Simulation summary

According to PBEsol, Hg3MgSe3Te [Amm2] has a lowest optical phonon frequency at Γ (imaginary shown as negative) of 14.09 1/cm. According to PET-OMat-S (machine-learned potential), Co2Mn3Ni7 [Pmmm] (-0.75% uniaxial strain along [100]) has a volume of 11.2 Å3/atom. According to LDA, ordered Si0.5Sn0.5 [P3m1] has a formation energy per atom of 0.15 eV atom⁻¹. At the PBEsol level, Co2Mg3Y2 [Cmmm] shows a volume of 21.0 Å3/atom. According to HSE06+D3, CO2 [Pbcn] (remark: without LO-TO splitting) has an ω_max(Γ) of 2461 1/cm. Experiment gives CO2 (alpha-CO2 (cubic), Pa-3) a highest zone-centre phonon of 2344 cm⁻¹ (film, 65 K, infrared transmission spectroscopy). According to PET-OMat-S (machine-learned potential), K3In2Br5 [I4/mmm] has a formation energy per atom of -1.44 eV atom⁻¹. At the r2SCAN level, CuGdOSe [P4/nmm] shows a formation energy per atom of -2.15 eV atom⁻¹. According to PBEsol, AuCo4Tb [F-43m] has a volume of 13.5 Å3/atom. According to PBEsol, Al3Cr4Ta [P4/mmm] has a density of states N(E) averaged over approximately EF ± 0.2 eV of 0.684 states/eV per atom, a spin polarization near the Fermi level of -1.78 %, a VRH shear modulus G of 96.20 GPa, an E_VRH of 237.5 GPa, a second-order elastic constant C11 of 255.8 GPa and a second-order elastic constant C12 of 115.4 GPa. According to r2SCANh, rhombohedral perovskite GaLaO3 has a computed minimum direct band gap of 5.490 eV. As measured, GaLaO3 (Pnma) has a band gap of 4.4 eV. According to PBEsol, ordered Al0.5Ga0.5N [P3m1] (-1.2% uniaxial strain along [0001]) has a volume of 10.8 Å3/atom. At the SevenNet-l3i5 (machine-learned potential) level, LaNi4Al [Cmmm] shows a volume of 14.9 Å3/atom. At the HSEsol level, BeCaHN [P3m1] shows a computed minimum direct band gap of 3.591 eV and a hole effective mass (harmonic mean over directions) of 0.436 m_e. At the r2SCAN level, In12Mn [Im-3] shows a calculated density of 7.311 g/cm^3, an average nearest-neighbor distance of 3.118 Å, an a-axis length of 8.666 Å and an average distance from the In site to its 11 nearest neighbors of 3.237 Å. At the MS0 level, Sc2PdSi2 [C2/m] (+2.4% uniaxial strain along [001]) (remark: doubtful: the average over energy may be far from the value at the Fermi level itself, and can even change the other way) shows a density of states N(E) averaged over approximately EF ± 0.2 eV of 0.673 states/eV per atom. According to HSE06, Mg4IrPdIn2 [P-6m2] has a density of states N(E) averaged over approximately EF ± 0.2 eV of 0.438 states/eV per atom. According to MACE-MPA-0 (machine-learned potential), N4Ti5 [I4/m] has a VRH shear modulus G of 145.8 GPa, an E_VRH of 356.6 GPa, a second-order elastic constant C11 of 398.0 GPa, a second-order elastic constant C12 of 110.6 GPa, a second-order elastic constant C13 of 115.9 GPa and a second-order elastic constant C33 of 456.6 GPa. As measured, TiN0.8 (alloy, Fm-3m) has a Young's modulus of 408 GPa (film, 298 K, approximate composition, 5 um magnetron-sputtered coating on steel, nanoindentation). At the PET-OMat-S (machine-learned potential) level, MnNdOTe2 [C2/m] (remark: without LO-TO splitting) shows an ω_max(Γ) of 390 1/cm. According to PBEsol, AgCuSn6 [R-3] has a volume of 23.9 Å3/atom. At the HSE06+D3(BJ) level, Se6SnTaTi [P3m1] shows a computed energy gap of 0.00 eV. At the PET-OMat-S (machine-learned potential) level, AsCu3S3Se [Amm2] shows a B0 of 70 GPa. At the PBEsol+DMFT level, WC-type NNb (+2.25% shear strain between [1-100] and [0001]) shows a computed energy gap of 0.00 eV. In experiments on unstrained NNb (Fm-3m), the band gap is 0 eV (a metal, no gap). According to r2SCAN+D3(BJ), F3P [P63] (remark: doubtful) has a volume of 16.2 Å3/atom. According to vdW-DF-cx, MoO2 [R3m] has a second-order elastic constant C33 of 47.14 GPa, a second-order elastic constant C44 of 10.07 GPa and a ν (Hill average) of 0.267. According to PBEsol, Cr2Mg2O7 [C2/m] (spins up-up-down) has a total magnetic moment per atom of 0.06 μ_B/atom. At the vdW-DF-cx level, CuMgSb [P63/mmc] shows a density of states N(E) averaged over approximately EF ± 0.2 eV of 0.131 states/eV per atom. According to HSE06, Hf2OSn [Fdd2] (at 6 GPa) has a volume of 17.5 Å3/atom. At the PBEsol level, BiIn2Sb [P21/m] shows an a-axis length of 4.810 Å, a unit-cell parameter b of 4.874 Å, a c lattice constant of 9.675 Å, a calculated density of 8.206 g/cm^3, an average nearest-neighbor distance of 3.046 Å and a lattice parameter β (conventional cell) of 90.00 °. According to r2SCAN, BiO4Sb [Cmmm] (remark: doubtful: two programs disagree under PBEsol) has an electron effective mass m* of 0.66 m_e. At the PET-MAD-S 1.6 (machine-learned potential) level, N2ScY [R-3m] shows a volume of 13.0 Å3/atom. At the SevenNet-0 (machine-learned potential) level, CdS5Se3Zn7 [P3m1] shows a formation energy per atom of -0.74 eV atom⁻¹. According to PBEsol, LiNbO3-type LiO3Ta has a B0 of 132 GPa. Measurements on LiO3Ta (R3c) find a bulk modulus of 125.9 GPa (single crystal, 298 K, constant E, Reuss value from measured single-crystal elastic constants).